{"formula": "CoMoTi₄", "sg": "Cmmm", "xc": "DFT (r2SCAN)", "incompressibility [GPa]": 135}
{"formula": "defect chalcopyrite manganese gallium selenide", "xc": "DFT (r2SCAN)", "incompressibility [GPa]": 39, "experiment": "bulk modulus 44 GPa (low-pressure tetragonal phase, high-pressure X-ray diffraction)"}
{"formula": "Al₈Cu₄Dy", "sg": "I4/mmm", "xc": "DFT (r2SCAN)", "incompressibility [GPa]": 115}
{"formula": "M-Ta₃LiO₈", "xc": "DFT (r2SCAN)", "incompressibility [GPa]": 120}
{"formula": "Fe₃Nb₄", "sg": "P6/mmm", "xc": "DFT (r2SCAN)", "incompressibility [GPa]": 164}
{"formula": "Co₄FePr", "sg": "P-6m2", "xc": "DFT (r2SCAN)", "incompressibility [GPa]": 135}
{"formula": "Bi₂BaO₆", "sg": "P-31m", "xc": "DFT (r2SCAN)", "incompressibility [GPa]": 77}
{"formula": "Sc₂Se₃ (scandium(III) selenide)", "sg": "Fddd", "xc": "DFT (r2SCAN)", "incompressibility [GPa]": 52}
{"formula": "W₇Ti", "sg": "P4/mmm", "xc": "DFT (r2SCAN)", "incompressibility [GPa]": 291}
{"formula": "CrVGeC", "sg": "P-3m1", "xc": "DFT (PBEsol)", "incompressibility [GPa]": 210}
{"formula": "barytocalcite Ba₀.₅Ca₀.₅CO₃", "xc": "DFT (r2SCAN)", "incompressibility [GPa]": 63, "experiment": "bulk modulus 57 GPa (barytocalcite, monoclinic, single crystal, 300 K, high-pressure single-crystal and powder XRD)"}
{"formula": "Be₃Mn₂B₂", "sg": "Cmmm", "xc": "DFT (r2SCAN)", "incompressibility [GPa]": 144}
{"formula": "Mn₄Ce₄O₁₁", "sg": "Pm", "xc": "r2SCAN+U", "incompressibility [GPa]": 121}
{"formula": "NiTeO₃ (nickel tellurite)", "sg": "Pnma", "xc": "r2SCAN+U+rVV10", "incompressibility [GPa]": 124}
{"formula": "Ag₃SrSi", "sg": "P4/nmm", "xc": "DFT (PBEsol)", "incompressibility [GPa]": 72}
{"formula": "GaCu₂Sc₃", "sg": "P-3m1", "xc": "DFT (r2SCAN)", "incompressibility [GPa]": 93}
{"formula": "RuCr₄V₅", "sg": "P4/mmm", "xc": "DFT (r2SCAN)", "incompressibility [GPa]": 154}
{"formula": "MgCd", "sg": "Pmma", "xc": "DFT (r2SCAN)", "incompressibility [GPa]": 51}
{"formula": "CoAs2", "sg": "P21/c", "xc": "DFT (r2SCAN)", "incompressibility [GPa]": 142}
{"formula": "delta′-dititanium nitride", "xc": "DFT (r2SCAN)", "incompressibility [GPa]": 193}
{"formula": "MgLiSbO₄", "sg": "Imma", "xc": "r2SCAN+rVV10", "incompressibility [GPa]": 105}
{"formula": "Ga₂Nb₃", "sg": "P4/mbm", "xc": "DFT (r2SCAN)", "incompressibility [GPa]": 179}
{"formula": "CaLiSb", "sg": "Pnma", "xc": "r2SCAN+rVV10", "incompressibility [GPa]": 39}
{"formula": "ScY₅N₆", "sg": "C2/m", "xc": "r2SCAN+rVV10", "incompressibility [GPa]": 178}
{"formula": "Zn₂Na₂Si₂O₇", "sg": "C222₁", "xc": "DFT (r2SCAN)", "incompressibility [GPa]": 77}
{"formula": "RhLi₂Ge", "sg": "F-43m", "xc": "DFT (r2SCAN)", "incompressibility [GPa]": 100}
{"formula": "Ti3AlC2", "sg": "P63/mmc", "xc": "DFT (r2SCAN)", "incompressibility [GPa]": 169, "experiment": "bulk modulus 156 GPa (MAX phase)"}
{"formula": "C36 Co₂Ti", "xc": "DFT (r2SCAN)", "incompressibility [GPa]": 172}
{"formula": "cubic Ti₂CuS₄", "xc": "r2SCAN+rVV10", "incompressibility [GPa]": 103}
{"formula": "LiCaH3", "sg": "R-3c", "xc": "DFT (r2SCAN)", "incompressibility [GPa]": 38}
{"formula": "V₂NbO₆", "sg": "Amm2", "xc": "r2SCAN+U", "incompressibility [GPa]": 195}
{"formula": "ordered Sr₀.₈Ca₀.₂Cl₂", "sg": "Immm", "xc": "r2SCAN+rVV10", "incompressibility [GPa]": 41}